{"formula": "Zr₃Ni₃C", "sg": "Fd3̄m", "xc": "DFT (PBE)", "mean atomic volume [Å^3/atom]": 14.7}
{"formula": "B2 RhAl", "sg": "Pm3̄m", "case": "P = 12 GPa", "xc": "r2SCAN meta-GGA", "mean atomic volume [Å^3/atom]": 12.6}
{"formula": "GaSe", "sg": "P63/mmc", "case": "+3% biaxial strain in the (11-20) plane", "xc": "PET-OMAD-S (machine-learned potential)", "mean atomic volume [Å^3/atom]": 21.3, "expt.": "unstrained GaSe (P-6m2): volume = 24.14 Å³/atom (diffraction)"}
{"formula": "1T-HfSe₂", "xc": "DFT-LDA", "mean atomic volume [Å^3/atom]": 23.2}
{"formula": "CdZn₂Te₃", "sg": "P3m1", "xc": "PET-OMat-S+D3(BJ) (machine-learned potential)", "mean atomic volume [Å^3/atom]": 30.3}
{"formula": "ordered ZnSe₀.₇₅Te₀.₂₅", "sg": "Pmm2", "xc": "PET-MAD-S 1.6 (machine-learned potential)", "mean atomic volume [Å^3/atom]": 24.1}
{"formula": "ordered CdSe₀.₅Te₀.₅", "sg": "P3m1", "xc": "DFT (PBEsol)", "mean atomic volume [Å^3/atom]": 31.1}
{"formula": "PdNiGeSi", "sg": "Pmn2₁", "case": "under biaxial strain of -1% in the (100) plane", "xc": "revPBE", "mean atomic volume [Å^3/atom]": 14.6}